Simulation summary

crystal & symmetry & system & measured & theory & remark & result \\
\hline
Au2LiSbS4 & #82 & - & - & HSE06 & - & calculated band gap 0.96 eV \\
W4Ti & #166 & at the lattice parameters of TiTa4 & - & PBEsol & without LO-TO splitting & highest zone-center phonon 240 cm⁻¹ \\
BaLaZn2Ga2 & P-3m1 & - & - & r2SCAN & - & density of states within about 0.2 eV of the Fermi level 0.365 states/eV per atom; Drude plasma energy (mean over directions) 2.939 eV; Drude plasma energy (in the basal plane) 3.365 eV; Drude plasma energy (along c) 1.806 eV; resistivity times mean free path, ρλ (mean over directions) 29.92 10⁻¹⁶ Ω m²; resistivity times mean free path, ρλ (in the basal plane) 23.10 10⁻¹⁶ Ω m² \\
Sn3Si2Ge & #44 & -1.5% (001) biaxial strain & - & LDA & - & energy relative to the unstrained cell 4.369 meV/atom; mean in-plane stress, positive in tension -1.804 GPa \\
cadmium gallium sulfide & #111 & - & - & PBEsol & - & shear modulus (Hill average) 23.15 GPa; Young's modulus (Hill average) 59.84 GPa; elastic constant C11 71.98 GPa; elastic constant C12 52.25 GPa; elastic constant C13 31.97 GPa \\
TaLaBa2O6 & #148 & -1% (0001) biaxial strain & - & PBEsol & - & volume 15.7 Å³ per atom \\
Na2SiSeO6 & #146 & +0.75% (11-20) biaxial strain & - & r2SCAN & without LO-TO splitting & highest zone-center phonon 774 cm⁻¹ \\
AuCo2MnN & #123 & - & - & LDA & - & magnetic moment 0.88 μB per atom \\
MoKCs2BrF5 & #107 & -1.5% (001) biaxial strain & - & PBEsol & - & volume 23.3 Å³ per atom \\
NiBaO2 & #63 & sheared by +2.4% between the [001] and [010] axes & - & rigid-ion Morse (force field) & doubtful: it relaxed to a cell whose proportions differ from the given one's by over 8%; without LO-TO splitting & highest zone-center phonon 620 cm⁻¹ \\
CsO3Cl & #11 & - & CsO3Cl (R3m): volume = 19.67 Å³/atom (298 K, diffraction) & PBEsol & - & volume 22.0 Å³ per atom \\
Mg2SnO4 & C2/m & - & - & PET-OMat-S+D3(BJ) (machine-learned potential) & - & volume 12.8 Å³ per atom \\
CuNiGe3O8 & Cm & - & - & r²SCAN+rVV10 & doubtful & hole mass (harmonic mean over directions) 6.304 m_e \\
InNaRb2I4 & #10 & - & - & HSE06 & - & volume 45.2 Å³ per atom \\
AgIn3As2Se2 & P-4m2 & - & - & PET-OMAD-S (machine-learned potential) & - & elastic constant C44 26.16 GPa; Poisson's ratio (Hill average) 0.337; longitudinal speed of sound in a polycrystal 3.703 km/s; transverse speed of sound in a polycrystal 1.837 km/s; elastic Debye temperature 202.6 K \\
Cu4AgLi5 & #65 & - & - & PBEsol+SOC & - & density of states within about 0.2 eV of the Fermi level 0.319 states/eV per atom \\
ordered GaP0.5As0.25Sb0.25 & #156 & uniaxial strain ∥ [1-100]: +2%, transverse dimensions constant & - & PBEsol & - & energy relative to the unstrained cell 3.125 meV/atom; uniaxial stress, positive in tension 2.316 GPa \\
Al4NiSi & #123 & - & - & PBEsol & - & density of states within about 0.2 eV of the Fermi level 0.318 states/eV per atom \\
SiSTe & #166 & +0.75% (0001) biaxial strain & - & HSE06+D3(BJ) & - & volume 21.2 Å³ per atom \\
ZrPt2 & Immm & - & - & TM & - & volume 17.2 Å³ per atom \\
Zr2PbO2 & I4/mmm & - & - & r2SCAN & - & volume 16.3 Å³ per atom \\
PbF4 & I41/amd & - & - & PBEsol & - & lowest optical phonon at the zone centre (negative if imaginary) 80.04 cm⁻¹; mean electronic relative permittivity 3.384; long-wavelength refractive index (mean over directions) 1.839 \\
LaRhAl4Si2 & P4/mmm & on the lattice of SrRhAl4Si2 & - & r2SCAN & - & mean distance to the nearest neighbour 2.559 Å; mean distance from the La site to its 16 nearest neighbours 3.342 Å \\
ordered Rb0.5Na0.5Au2P & #82 & - & - & PBEsol & doubtful & electron effective mass 0.10 electron masses \\